Calculated properties

Sr2ZnPBi [Cmc21], (1 0 0) surface, d_slab = 8.8 Å / HSE06 / calculated band gap 0.99 eV
HfZr12Al3 [P4/mmm], neutral hafnium antisite on the aluminum site (site 1 of 2), simulation box of 32 atoms / r²SCAN+D3(BJ)-ATM / density of states within about 0.4 eV of the Fermi level 1.037 states/eV per atom
BiAs3 [R-3m], (0001) surface, d_slab = 7.3 Å / r2SCAN (remark: doubtful: the gap is so narrow that the bands may be crossed or inverted) / calculated smallest direct gap 0.474 eV
Ag2Te3S [Cc], (0 1 0) surface, d_slab = 6.0 Å / PBEsol / mean distance to the nearest neighbour 2.582 Å / distance between the film's outermost nuclei 3.993 Å / shortest distance between two atoms 2.444 Å
CsHg2GaSe4 [I222], (0 0 1) surface, d_slab = 13.7 Å / HSE06 / calculated band gap 2.53 eV
InSb-IV [Cmcm], copper substitutional on indium (site 2 of 2), 1/12 substitution / PBEsol / density of states within about 0.4 eV of the Fermi level 0.403 states/eV per atom
MgFe6Ge4, thin (0001)-oriented layer, ~13 Å thick, indexed on the ordered crystal's axes, outermost Ge replaced by Pb / PBEsol / mean distance to the nearest neighbour 2.496 Å / height between the outermost atoms 12.94 Å / distance from a replaced site to the nearest atom of the rest of the film 2.839 Å
GeSb2Te4 [R3m], magnesium substitutional on germanium, x_Mg = 25% / HSE06 / calculated widest gap near the Fermi level 0.382 eV / calculated gap between filled and empty levels 0.382 eV
GeCu2O4 [C2/c] / HSE06 / calculated widest gap near the Fermi level 3.194 eV / calculated gap between filled and empty levels 3.194 eV / largest spin moment on one atom 0.740 μB [experiment: GeCu2O4 (I41/amd): ordered moment = 0.89 μB (for Cu, 2 K, neutron powder diffraction)]
Ba5Zn3Cd3 [P-6m2] / PET-OMat-S (machine-learned potential) / bulk modulus 19 GPa
TlNbOF4 [C2], zirconium substitutional on niobium, 1/4 substitution / HSE06 (remark: doubtful: it includes the strain energy of another functional's geometry) / substitution energy 1.16 eV
HfTi4N4 [I4/m] / SevenNet-0 (machine-learned potential) / elastic constant C44 95.25 GPa / Poisson's ratio (Hill average) 0.293 / longitudinal speed of sound in a polycrystal 7.429 km/s / transverse speed of sound in a polycrystal 4.019 km/s / elastic Debye temperature 599.2 K
SiSSe [P-1], arsenic substitutional on sulfur, 1/12 substitution / mTASK / net spin moment of the cell 0.997 μB / largest spin moment on one atom 0.422 μB
In3GaAl4Sb7As [Pm] / r2SCAN / hole mass (harmonic mean over directions) 0.119 m_e / energy of mixing from In3GaAl4Sb8 and In3GaAl4As8 in the Pm structure 5.983 meV/atom
MoNi2Si3 [R3m], (11-20) surface, d_slab = 7.5 Å / HSE06 / calculated band gap 0.00 eV
vacancy-ordered double perovskite Cs2TeCl6 [Fm-3m] / PET-OMat-S (machine-learned potential) / volume 35.4 Å³ per atom [experiment: volume = 31.69 Å³/atom (diffraction)]
W3VS5Se3 [P3m1], neutral vanadium self-interstitial, simulation box of 36 atoms / rVV10 / density of states within about 0.4 eV of the Fermi level 0.302 states/eV per atom / spin polarisation near the Fermi level 1.57 % / net spin moment of the cell 1.731 μB / largest spin moment on one atom 1.646 μB
BaSrPd2P2 [P-3m1] / MACE-MPA-0 (machine-learned potential) / volume 23.4 Å³ per atom
Zr2Zn3Al3 [Pmmm] / r²SCAN+SOC / density of states within about 0.4 eV of the Fermi level 0.274 states/eV per atom
Ba2S [P4/nmm], neutral sulfur self-interstitial, Ba-rich case, periodic cell with 24 atoms / r²SCAN+SOC / defect formation energy 0.01 eV
KTe [P63/mmc], (11-20) surface, d_slab = 5.6 Å / HSE06 / surface energy 0.20 J/m²
NbMnIrAl [F-43m], (110) surface, 8.6 Å film / PBEsol+DMFT / largest lasting moment of a d shell in the paramagnet 3.201 μB / largest instantaneous moment of a d shell 3.423 μB
Ti6WAl5 [Cmmm] / vdW-DF2 / density of states within about 0.4 eV of the Fermi level 0.840 states/eV per atom
FeRu3Al12 [Amm2] / SevenNet-0 (machine-learned potential) / energy of formation -0.48 eV per atom
FePtCu2 [I-4m2], silver substitutional on platinum, 1/8 substitution / vdW-DF-C09 (remark: doubtful: it includes the strain energy of another functional's geometry) / substitution energy 1.32 eV
Ba6O5F [C2/m], phosphorus substitutional on oxygen (site 2 of 3), 1/15 substitution / r2SCAN / lattice constant a 6.898 Å / lattice constant b 11.90 Å / lattice constant c 6.866 Å / mean distance from the doped site to its 6 nearest neighbours 2.978 Å / change in volume per atom 4.245 %
SrIr4In6 [I-42m] / PBEsol / volume 21.8 Å³ per atom
Au2Al [Cmc21], (0 1 0) surface, d_slab = 4.4 Å / HISS (remark: doubtful: it includes the strain energy of another functional's geometry) / surface energy 1.12 J/m²
Pt3NiCu4 [Amm2], neutral vacant platinum site (next to 5 Cu, 1 Ni and 6 Pt), simulation box of 32 atoms / r2SCAN / mean outward shift of the defect site's first shell of neighbours -0.055 Å / largest shift of a host atom 0.116 Å
ZrV3N4 [Pm-3m] / r2SCAN / reflectance at 589 nm 60.95 % / refractive index at 589 nm 0.943 / extinction coefficient at 589 nm 2.426 / refractive index at 193 nm 1.987 / extinction coefficient at 193 nm 1.991
ZrTiB4 [P6/mmm] / SevenNet-l3i5 (machine-learned potential) / volume 9.5 Å³ per atom
Tl2Te3 [C2/c] / SG4 / calculated band gap 0.59 eV [experiment: band gap = 0.7 eV (single crystal, conductivity and Hall effect)]